formula  space group  experiment  method  remark  result
monoclinic MnNa<sub>2</sub>RbH<sub>6</sub>  P2<sub>1</sub>/c  -  r2SCAN  -  closest Mn–H contact distance 1.65 angstrom; closest Na–H contact distance 2.18 angstrom; closest Rb–H contact distance 2.86 angstrom
orthorhombic NiTa<sub>3</sub>B<sub>3</sub>  Cmcm  -  r2SCAN  -  ρλ along the worst axis 17.9 ×10⁻¹⁶ Ω m²
Co3Ni12Pt  P4/mmm  -  r2SCAN  -  mass density 10.2 g/cm^3
monoclinic ZnCu<sub>4</sub>Mn  C2/m  -  r2SCAN  -  largest spin magnetic moment in an atom-centered sphere 3.80 μ_B
Sr3La2PuN6  C2/m  -  r2SCAN  -  average electron effective mass 4.70 m0
monoclinic CaP<sub>2</sub>O<sub>6</sub>  Cc  -  r2SCAN  -  density of states effective mass for electrons 0.52 m0; effective density of states for electrons at T = 300 K 9.5e+18 per cm³; E<sub>CB2</sub> − E<sub>CB1</sub> 1.01 eV; density of states effective mass of holes 13 m0; effective DOS N<sub>v</sub> (T = 300 K) 1.2e+21 per cm³; splitting of the top two valence bands 0.00 eV
trigonal AuAcAsH  P3m1  -  r2SCAN  -  average volume per atom 20 Å^3/atom
cubic VSi  P2<sub>1</sub>3  -  r2SCAN  -  imaginary part of the interband dielectric function at 0.5 eV 54; imaginary part of the interband dielectric function at 0.75 eV 38; imaginary part of the interband dielectric function at 1 eV 33; imaginary part of the interband dielectric function at 1.25 eV 29; imaginary part of the interband dielectric function at 1.5 eV 27; imaginary part of the interband dielectric function at 2 eV 19
monoclinic ordered SrAu<sub>3</sub>In<sub>0.5</sub>Ga<sub>0.5</sub>  C2/m  -  r2SCAN  -  ρλ along the worst axis 36.6 ×10⁻¹⁶ Ω m²
orthorhombic Ba<sub>2</sub>Si<sub>5</sub>N<sub>8</sub>  Pmn2<sub>1</sub>  band gap = 4.43 eV (orthorhombic, powder, diffuse reflection spectroscopy)  r2SCAN+SOC  -  r2SCAN E<sub>g</sub> w/ SOC 3.34 eV
hexagonal AlRuHf  P-62m  -  r2SCAN  -  Fermi-level DOS projected onto Hf 5d orbitals (per eV per Hf atom) 0.80; Fermi-level DOS projected onto Ru 4d orbitals (per eV per Ru atom) 0.47; Fermi-level DOS projected onto Al 3p orbitals (per eV per Al atom) 0.50
SrMg3Zn  P21/m  -  r2SCAN  -  closest Mg–Zn contact distance 2.78 angstrom; closest Sr–Zn contact distance 3.24 angstrom
tetragonal Si<sub>5</sub>H<sub>8</sub>Cl<sub>4</sub>  I-4  -  r2SCAN+rVV10  -  ⟨V<sub>Bader</sub>⟩(Si) 11.7 Å3; ⟨V<sub>Bader</sub>⟩(H) 12.2 Å3; ⟨V<sub>Bader</sub>⟩(Cl) 31.0 Å3
monoclinic U<sub>2</sub>BaS<sub>5</sub>  P2<sub>1</sub>/c  -  r2SCAN  -  effective DOS N<sub>v</sub> (T = 300 K) 2.5e+20 per cm³; energy separation to the next valence band of the same spin 0.00 eV; absolute energy difference between the majority- and minority-spin VBMs 0.75 eV
tetragonal EuSr<sub>2</sub>SbBr<sub>3</sub>  P4/mmm  -  r2SCAN+U  -  Curie–Weiss temperature -22 K
rhombohedral IrCr<sub>2</sub>N  R3m  -  r2SCAN  -  Fermi-level DOS projected onto Cr 3d orbitals (per eV per Cr atom) 0.54; Fermi-level DOS projected onto Ir 5d orbitals (per eV per Ir atom) 0.51; Fermi-level DOS projected onto N 2p orbitals (per eV per N atom) 0.10
tetragonal CuK<sub>2</sub>Br<sub>5</sub>  I4mm  -  r2SCAN+rVV10  -  average volume per atom 31 Å^3/atom
tetragonal In<sub>2</sub>Zr<sub>9</sub>Sc  P4/mmm  -  r2SCAN  -  ħω_p 2.55 eV; rms band velocity at the Fermi level 2.32 ×10⁵ m/s; ρ<sub>0</sub> × λ 19.8 ×10⁻¹⁶ Ω m²; smallest principal plasma frequency 2.20 eV; maximum plasma frequency 2.71 eV; ρλ product along the best axis 17.3 ×10⁻¹⁶ Ω m²
Pr5Ru2O12  C2/m  -  r2SCAN  -  avg. spin mag. moment per Ru (own + induced) 2.5 μ_B
monoclinic RhPd<sub>2</sub>Te<sub>4</sub>  C2/m  -  r2SCAN  -  Re(ε) at 633 nm -6.3; dielectric loss factor ε″ at 633 nm wavelength 16
KTl2NpBr6  P21/c  -  r2SCAN+U  -  Np spin moment magnitude (with SOC) 3.65 μ_B; total spin magnetic moment with spin-orbit coupling 3.88 μB per formula unit
Tl2ZnI4  P21  -  r2SCAN+rVV10  -  bulk modulus B 15 GPa
Na2HgCdF8  P-1  -  r2SCAN  -  Fermi-level spin polarization 100 %
TiPdPt4  Cmmm  -  r2SCAN  metallic, and in good metals electrons carry most of the heat  Pugh's ratio B/G 2.73; longitudinal speed of sound 4.60 km/s; transverse elastic wave velocity v<sub>t</sub> 2.28 km/s; Debye sound velocity v<sub>D</sub> 2.56 km/s; Debye temperature 309 K; minimal lattice thermal conductivity (k<sub>min</sub>) 0.84 W m⁻¹ K⁻¹
Y2MoCrC3  Cm  -  r2SCAN  -  volume scaling exponent of the magnetic moment 7.54; bulk modulus 151 GPa
tetragonal Mo<sub>5</sub>GeB<sub>2</sub>  I4/mcm  -  r2SCAN  -  avg. Bader charge (Mo) 0.55 e; avg. Bader charge (Ge) -0.85 e; avg. Bader charge (B) -0.95 e
Li2PuSe3  C2/m  -  r2SCAN  -  plutonium 6d occupation number per atom 2.4; plutonium 5f occupation number per atom 5.1; Pu 5f-band center vs. VBM (occupied states) -1.31 eV; selenium 4p occupation number per atom 4.7; Se 4p-band center vs. VBM (occupied states) -1.77 eV
monoclinic WErO<sub>4</sub>Cl  C2/m  -  r2SCAN shifted to the HSE06 gap  -  refractive index at 589 nm for light polarized along b 1.87; n (λ = 589 nm, E at 5° to c) 1.96; principal refractive index at 589 nm (axis close to the bc-plane normal) 1.97
triclinic RuBiO<sub>5</sub>  P1  -  r2SCAN+rVV10  -  bismuth 6s occupation number per atom 1.6; Bi 6s-band center vs. VBM (occupied states) -8.77 eV; bismuth 6p occupation number per atom 1.2; Bi 6p-band center vs. VBM (occupied states) -4.59 eV; ruthenium 4d occupation number per atom 5.3; Ru 4d-band center vs. VBM (occupied states) -5.78 eV
KLiInF5  C2/c  -  r2SCAN  -  ⟨V<sub>Bader</sub>⟩(K) 20.1 Å3; ⟨V<sub>Bader</sub>⟩(Li) 3.1 Å3; ⟨V<sub>Bader</sub>⟩(In) 11.1 Å3; ⟨V<sub>Bader</sub>⟩(F) 17.6 Å3
monoclinic Al<sub>3</sub>Rh<sub>2</sub>Ca<sub>2</sub>  C2/m  -  r2SCAN  -  11 component of the elastic stiffness tensor in Voigt notation 92.0 GPa; 12 component of the elastic stiffness tensor in Voigt notation 42.6 GPa; 13 component of the elastic stiffness tensor in Voigt notation 42.3 GPa; 22 component of the elastic stiffness tensor in Voigt notation 137 GPa; 23 component of the elastic stiffness tensor in Voigt notation 88.8 GPa; 33 component of the elastic stiffness tensor in Voigt notation 141 GPa
trigonal Zn<sub>2</sub>Cu<sub>2</sub>Ba<sub>3</sub>Sb<sub>4</sub>  P-3m1  -  r2SCAN+rVV10  -  Fermi-level DOS including spin-orbit effects 0.02 per eV per atom